{"formula": "rhombohedral ordered AuBr₀.₅I₀.₅", "sg": "R3m, no. 160", "xc": "PET-OMat-S (machine-learned potential)", "remark": "without LO-TO splitting", "maximum zone-center phonon frequency (no LO-TO splitting) [cm-1]": 140}
{"formula": "monoclinic GePdPtSi", "sg": "Pm, no. 6", "xc": "SevenNet-0 (machine-learned potential)", "remark": "without LO-TO splitting", "maximum zone-center phonon frequency (no LO-TO splitting) [cm-1]": 327}
{"formula": "cubic GaPt₂W", "sg": "Fm-3m, no. 225", "xc": "SevenNet-0 (machine-learned potential)", "remark": "without LO-TO splitting", "maximum zone-center phonon frequency (no LO-TO splitting) [cm-1]": 135}
{"formula": "tetragonal BrCs₃I₂", "sg": "P4/mmm, no. 123", "case": "+1.5% biaxial (001) strain at constant perpendicular cell length", "xc": "LDA", "remark": "without LO-TO splitting", "maximum zone-center phonon frequency (no LO-TO splitting) [cm-1]": 94}
{"formula": "Sb₂SeTe₂", "case": "sheet, biaxially strained in plane by -1.5%", "xc": "PET-OMat-S (machine-learned potential)", "remark": "without LO-TO splitting", "maximum zone-center phonon frequency (no LO-TO splitting) [cm-1]": 182}
{"formula": "monoclinic GePd₂Pt₂Si₃", "sg": "Pm, no. 6", "xc": "MACE-MPA-0 (machine-learned potential)", "remark": "without LO-TO splitting", "maximum zone-center phonon frequency (no LO-TO splitting) [cm-1]": 338}
{"formula": "orthorhombic arsenic", "case": "+1.5% axial strain in the [001] direction", "experiment": "unstrained As (orthorhombic black-phosphorus type, Cmce): highest zone-centre phonon 257.9 cm⁻¹ (polarised Raman spectroscopy)", "xc": "PBE+D3(BJ)", "remark": "without LO-TO splitting", "maximum zone-center phonon frequency (no LO-TO splitting) [cm-1]": 254}
{"formula": "cubic InTe (indium(II) telluride)", "sg": "Fm-3m, no. 225", "case": "under an applied pressure of 2 GPa", "xc": "AM05", "remark": "without LO-TO splitting", "maximum zone-center phonon frequency (no LO-TO splitting) [cm-1]": 99}
{"formula": "Pb2SeTe", "sg": "P4mm", "case": "-1% uniaxial strain along [001]", "xc": "PBEsol", "remark": "without LO-TO splitting", "maximum zone-center phonon frequency (no LO-TO splitting) [cm-1]": 97}
{"formula": "monoclinic Ga₆SSe₅", "sg": "Cm, no. 8", "xc": "PET-OMat-S+D3(BJ) (machine-learned potential)", "remark": "without LO-TO splitting", "maximum zone-center phonon frequency (no LO-TO splitting) [cm-1]": 315}
{"formula": "cubic OP₄Y₄Zn", "sg": "P-43m, no. 215", "xc": "SevenNet-0 (machine-learned potential)", "remark": "without LO-TO splitting", "maximum zone-center phonon frequency (no LO-TO splitting) [cm-1]": 475}
{"formula": "β-stannous sulfide", "sg": "Cmcm, no. 63", "case": "-0.8% axial strain in the [001] direction", "xc": "rev-vdW-DF2", "remark": "without LO-TO splitting", "maximum zone-center phonon frequency (no LO-TO splitting) [cm-1]": 233}
{"formula": "rutile titanium(IV) oxide", "case": "+1% biaxial (001) strain at constant perpendicular cell length", "experiment": "unstrained TiO2 (rutile, P42/mnm): highest zone-centre phonon 826 cm⁻¹ (Raman-active B2g mode)", "xc": "r2SCAN+D3(BJ)", "remark": "without LO-TO splitting", "maximum zone-center phonon frequency (no LO-TO splitting) [cm-1]": 796}
{"formula": "Li2NbSe2", "sg": "P-4m2", "xc": "SevenNet-0 (machine-learned potential)", "remark": "without LO-TO splitting", "maximum zone-center phonon frequency (no LO-TO splitting) [cm-1]": 413}
{"formula": "delafossite copper indium oxide", "case": "-0.5% biaxial strain parallel to (10-10)", "experiment": "unstrained CuInO2 (3-layer polytype, R-3m): highest zone-centre phonon 678 cm⁻¹ (powder, Raman)", "xc": "PBEsol", "remark": "without LO-TO splitting", "maximum zone-center phonon frequency (no LO-TO splitting) [cm-1]": 664}
{"formula": "CoSb6Te2", "sg": "P-62m", "xc": "r²SCAN", "remark": "without LO-TO splitting", "maximum zone-center phonon frequency (no LO-TO splitting) [cm-1]": 138}
{"formula": "ZrSiS", "sg": "P4/nmm", "case": "-2.4% biaxial strain in the (001) plane", "experiment": "unstrained ZrSiS (tetragonal PbFCl-type, P4/nmm): highest zone-centre phonon 347 cm⁻¹ (single crystal, 300 K, Raman spectroscopy)", "xc": "PBE", "remark": "without LO-TO splitting", "maximum zone-center phonon frequency (no LO-TO splitting) [cm-1]": 383}
{"formula": "trigonal Mo₂W", "sg": "P-3m1, no. 164", "xc": "PET-OMat-S (machine-learned potential)", "remark": "without LO-TO splitting", "maximum zone-center phonon frequency (no LO-TO splitting) [cm-1]": 233}
{"formula": "NbVN2", "sg": "Pmm2", "xc": "PBE", "remark": "without LO-TO splitting", "maximum zone-center phonon frequency (no LO-TO splitting) [cm-1]": 612}
{"formula": "Ag2CdPb", "sg": "Pmm2", "xc": "SevenNet-l3i5 (machine-learned potential)", "remark": "without LO-TO splitting", "maximum zone-center phonon frequency (no LO-TO splitting) [cm-1]": 119}
{"formula": "fluorite-type CoSi2", "sg": "Fm-3m", "xc": "PBE", "remark": "without LO-TO splitting", "maximum zone-center phonon frequency (no LO-TO splitting) [cm-1]": 330}
{"formula": "Mn3Co3GaSn", "sg": "P4mm", "xc": "SevenNet-l3i5 (machine-learned potential)", "remark": "without LO-TO splitting", "maximum zone-center phonon frequency (no LO-TO splitting) [cm-1]": 311}
{"formula": "monoclinic CoMn₂Ni", "sg": "P2/m, no. 10", "xc": "SevenNet-l3i5 (machine-learned potential)", "remark": "without LO-TO splitting", "maximum zone-center phonon frequency (no LO-TO splitting) [cm-1]": 385}
{"formula": "NiIn2O4", "sg": "Fd-3m", "xc": "PET-OMat-S (machine-learned potential)", "remark": "without LO-TO splitting", "maximum zone-center phonon frequency (no LO-TO splitting) [cm-1]": 557}